Calculated properties

Calculations on a rhombohedral ordered AlP0.2As0.8(11-20) slab (#160) (8.0 Å thick) with r²SCAN yield an ionization energy of 5.7 eV. With GGA-PBEsol, we obtain for a two-dimensional (2D) nanosheet of 3R-MoS2 (3L) (remark: doubtful) an ionization energy of 5.2 eV. In experiments on MoS2 (2H monolayer, P63/mmc), the ionisation energy is 6.02 eV (monolayer, UPS).